Task: estimate the r2SCAN result for CoCu₃Al₆ (P3m1) (-0.5% uniaxial strain along [1-100]).
Answer: calculated electronic band gap 0.00 eV

Q: What does r2SCAN give for CrPt₂Al (P4/mmm) (on the lattice of CrPt2Ga)?
A: The magnetization M is 0.00 μB per atom.

Q: What does rev-vdW-DF2 give for Ta₄FeIr₃ (I4/mmm) (on the lattice of Hf4FeIr3)?
A: The calculated electronic band gap is 0.00 eV.

Task: estimate the TM result for FrKGaAgCl₆ (F4̄3m) (on the lattice of FrKScAgCl6).
Answer: median energy of optical transitions 8.331 eV

Q: What does PBEsol give for In₄GeS₃ (I4/mmm) (at 1 GPa)?
A: The density of states N(E) averaged over approximately EF ± 0.2 eV is 0.258 states/eV per atom.

Q: What does LDA give for FeIr₂ (P3̄m1) (spins up-up-down) (remark: doubtful)?
A: The ΔE vs. the FM-start solution is -32.41 meV per Fe atom.

Task: estimate the r2SCAN+rVV10 result for Ni6Ga2In (C2/m) (on the lattice of Ni6Ga2Al).
Answer: density of states N(E) averaged over approximately EF ± 0.2 eV 0.727 states/eV per atom

Q: What does HSE06 give for Zr₂Si (I4/mcm) (+0.75% uniaxial strain along [001])?
A: The density of states N(E) averaged over approximately EF ± 0.2 eV is 0.281 states/eV per atom.

Task: estimate the PBEsol result for Li₂TaNbO₆ (Imm2).
Answer: heat of formation -2.64 eV atom⁻¹

Q: What does r2SCAN give for La2TaNbO8 (C2) (-1.6% biaxial strain in the (100) plane)?
A: The volume is 13.6 A^3/atom.

Task: estimate the MS-PBEl result for Mo7Co6 (R-3m).
Answer: density of states N(E) averaged over approximately EF ± 0.4 eV 0.960 states/eV per atom

Q: What does DD-RSH-CAM give for hexagonal WO3 (P6/mmm) (-1% biaxial strain in the (11-20) plane)?
A: The calculated electronic band gap is 2.02 eV.
In experiments on WO3 (hexagonal, P6/mmm), the optical gap is 3.17 eV (nanostructure, hydrothermal nanosheet film grown with 20% ethanol, UV-Vis Tauc plot).

Q: What does optB88-vdW give for WMg6 (Fm-3m)?
A: The volume is 22.0 A^3/atom.

Q: What does HSE06 give for InAlO₃ (R3c) (-1% biaxial strain in the (0001) plane)?
A: The calculated lowest direct bandgap is 4.237 eV and the directional harmonic mean hole mass ⟨1/mh*⟩⁻¹ is 2.357 m_e.

Task: estimate the PBEsol result for TiNb₅NiPt (Pmm2) (+0.75% biaxial strain in the (100) plane).
Answer: volume 16.4 A^3/atom

Task: estimate the v2-sregTM result for Na₂LiNiH₆ (Fm3̄m) (at 3 GPa).
Answer: density of states N(E) averaged over approximately EF ± 0.2 eV 0.258 states/eV per atom

Task: estimate the SevenNet-0 (machine-learned potential) result for Mn₃CoNi₁₂ (P4/mmm).
Answer: volume 11.2 A^3/atom

Q: What does r2SCAN give for La2WO6 (Pmn21) (-1.5% biaxial strain in the (001) plane)?
A: The volume is 14.9 A^3/atom.
Experiment gives unstrained La2WO6 (Pmn21) a volume of 15.04 Å³/atom (298 K, diffraction).

Q: What does r2SCAN give for CaTa₇O₉ (P4/mmm)?
A: The volume is 12.5 A^3/atom.

Q: What does M06-2X give for BaLaFeSnO6 (Pc) (spins ferromagnetic)?
A: The largest local magnetic moment (spin contribution) is 4.384 μ_B.

Q: What does HISS give for ScRhGe (P6̄2m) (-1.6% uniaxial strain along [11-20])?
A: The volume is 16.1 A^3/atom.

Task: estimate the r2SCAN result for Mg₃HgS₂Se₂ (R3m) (on the lattice of Cd3HgS2Se2).
Answer: average nearest-neighbour interatomic distance 2.582 angstrom and ⟨dNN⟩ (Mg site, 4-fold coordination) 2.604 angstrom

Q: What does r2SCAN give for a 2D form of FeOCl (remark: not the ground state)?
A: The calculated electronic band gap is 0.71 eV.

Q: What does HSE06 give for HfRh₅ (Cmmm) (-1% biaxial strain in the (001) plane)?
A: The calculated electronic band gap is 0.00 eV.

Task: estimate the LDA result for RbKNaP (P63mc).
Answer: me* 0.13 m_e

Task: estimate the PBEsol+DMFT result for Nb₄V₄Ru₄Al₃Ga (P4̄3m).
Answer: largest screened d-shell local moment in the paramagnetic phase 2.393 μ_B and largest equal-time local magnetic moment of any d shell 2.790 μ_B

Task: estimate the AM05 result for MoNi₃Si₅ (P3m1).
Answer: density of states N(E) averaged over approximately EF ± 0.2 eV 0.382 states/eV per atom

Task: estimate the LDA result for Ag₂Al (C2/c).
Answer: density of states N(E) averaged over approximately EF ± 0.2 eV 0.295 states/eV per atom

Task: estimate the r2SCAN result for La₄NiPdN₄ (Cmmm).
Answer: lattice constant a 5.293 angstrom, lattice parameter b 12.49 angstrom, c lattice constant 5.287 angstrom, crystallographic density Dx 7.381 g/cm³ and average nearest-neighbour interatomic distance 2.155 angstrom

Task: estimate the r2SCAN result for Ni₄GeS₄Se (R3m).
Answer: density of states N(E) averaged over approximately EF ± 0.2 eV 0.617 states/eV per atom

Task: estimate the r2SCAN result for La2PtAs2 (P63/mmc) (+1.5% biaxial strain in the (0001) plane).
Answer: volume 25.9 A^3/atom

Q: What does HLE17 give for Ca₂Pb₄Se₃S₃ (P2/m) (remark: doubtful)?
A: The me* is 0.30 m_e.